First-principles data

Within r2SCAN, Al$_{5}$P$_{2}$As$_{3}$ [I$\bar{4}$m2] (remark: without LO-TO splitting) is found to have a highest zone-center phonon frequency of 451 cm-1. Al$_{3}$WTi$_{2}$ [Cmmm] was studied in AM05 (remark: doubtful: the average over energy may be far from the value at the Fermi level itself, and can even change the other way), where its density of states within about 0.2 eV of the Fermi level equals 0.639 states/eV per atom. Within PBEsol, PdTa [P4/nmm] is found to have a density of states within about 0.2 eV of the Fermi level of 0.547 states/eV per atom, a mean Fermi velocity of 4.503 10⁵ m/s, a Drude plasma energy (mean over directions) of 4.934 eV, a Drude plasma energy (in the basal plane) of 5.385 eV, a Drude plasma energy (along c) of 3.877 eV and a resistivity times mean free path, ρλ (mean over directions) of 11.50 10⁻¹⁶ Ω m². Measurements on NbScO4 (P2/c) find a band gap of 4.8 eV (monoclinic wolframite-type, powder, UV-vis diffuse reflectance). Within HSEsol+SOC, monoclinic wolframite NbScO$_{4}$ is found to have a calculated smallest direct gap of 5.134 eV. inverse Heusler GaCoTi$_{2}$ was studied in PBEsol+SOC, where its net magnetic moment equals 0.5 μB/atom. Li$_{2}$KP [R$\bar{3}$m] was studied in PBEsol, where its bulk modulus equals 24 GPa. Within r2SCAN, InAuSb [P4/nmm] is found to have a volume of 25 Å³/atom. Within r2SCAN, Mg3N2 [R-3c] (at 16 GPa) (remark: without LO-TO splitting) is found to have a highest zone-center phonon frequency of 677 cm-1.